Calculated properties

Hf2Pt3Se5Te5 (Cm), Cl substituting for Se (site 1 of 5), 1 in 10 by TM (remark: doubtful: it includes the strain energy of another functional's geometry) → energy of substitution 0.11 eV
ZrIBr2 (Amm2), Te-on-I substitution (Te_I), 1 out of 8 by r2SCAN+D3(BJ) → calculated energy separation between the highest filled and lowest empty states 0.000 eV
CaFAt (P4/nmm), sheet, 3 layers by r2SCAN+D4 → cleavage energy Ecl 0.18 J m⁻²
Hf6CuTe2 (P-62m) by MACE-MPA-0 (machine-learned potential) → bulk modulus 121 GPa
orthorhombic Ga2Se3 by DD-PBE0 → calculated largest Eg near the Fermi energy 1.548 eV, calculated energy separation between the highest filled and lowest empty states 1.548 eV; vs experiment: Ga2Se3 (phase not stated): band gap 1.98 eV
GaI2 (C2/m), Zn-on-Ga substitution (Zn_Ga), 1 out of 8 by HSE06+D3(BJ) → energy of substitution 0.97 eV
Ti5CuAl4 (P4/mmm), (101) surface, 5.5 Å film by EAM (force field) → surface formation energy 1.31 J m⁻²
LuSc3C2F4 (Cm) by DFT (r2SCAN) (remark: doubtful: it relaxed to a cell whose proportions differ from the given one's by over 8%) → mean atomic volume 12.6 Å^3/atom
(110) RhAuGa3 surface (C2/m), slab thickness = 13.1 Å by DFT (r2SCAN) → electronic density of states near the Fermi level (within about 0.2 eV) 0.319 states/eV per atom
In3AlAs2Sb2 (R3m) by hybrid DFT (HSE06) → calculated energy separation between the highest filled and lowest empty states 0.031 eV
(010) Ni3AgSn2Bi surface (Cm), slab thickness = 6.3 Å by DFT-PBEsol → E_vac − EF 4.44 eV
YZrGe (P4/nmm), (100) surface, 16.5 Å film by HSE12s → E_vac − EF 3.58 eV
(100) HfTi2Ga2 surface (P4/mbm), slab thickness = 7.2 Å by DFT (r2SCAN) → E_vac − EF 4.02 eV
Ca4As2BrI (R-3m) by hybrid DFT (HSE06) → cell parameter a 4.362 Å, unit-cell parameter c 43.66 Å, ρ 3.578 g/cm^3, mean nearest-neighbor separation 3.014 Å, average nearest-neighbor distance around Br (CN = 6) 3.260 Å
MoVS3Se (P3m1) by HISS → highest spin moment of any atom 1.267 Bohr magnetons
TaNbWMo (P4mm), (110) surface, 4.5 Å film by DFT-PBEsol → electronic density of states near the Fermi level (within about 0.2 eV) 1.449 states/eV per atom
(010) cotunnite HfO2 surface (Pnma), slab thickness = 4.9 Å by DFT (r2SCAN) → calculated direct band gap 5.249 eV; vs experiment: bulk HfO2 (monoclinic, P21/c): smallest direct gap 5.61 eV (powder, 300 K, diffuse reflectance)
(010) VIr5 surface (Cmmm), slab thickness = 11.4 Å by r2SCAN+SOC → calculated VBM–CBM gap 0.00 eV
Ca2Mg3Ir (P63/mmc), (10-10) surface, 10.2 Å film by DFT (r2SCAN) → electronic density of states near the Fermi level (within about 0.2 eV) 0.640 states/eV per atom
Rb2KTlI4 (P2/m) by DFT-PBEsol → calculated largest Eg near the Fermi energy 3.333 eV, calculated energy separation between the highest filled and lowest empty states 3.333 eV
TlInBr3 (R3), Hg-on-In substitution (Hg_In) (site 2 of 2), 1 out of 6 by DFT (r2SCAN) (remark: doubtful: the moment doesn't fit the electron count, so bands are partly filled on this k-mesh) → calculated largest Eg near the Fermi energy 0.390 eV, calculated energy separation between the highest filled and lowest empty states 0.000 eV
(010) MgZrNi2 surface (Amm2), slab thickness = 10.1 Å by DFT (LDA) (remark: doubtful: it includes the strain energy of another functional's geometry) → surface formation energy 1.90 J m⁻²
Ir4NbSn7 (Immm), short dopant–dopant distance by AM05 → electronic density of states near the Fermi level (within about 0.4 eV) 0.385 states/eV per atom
SrRuGa (P4/nmm) by MS1 (remark: doubtful: it includes the strain energy of another functional's geometry) → ΔEf -0.26 eV atom⁻¹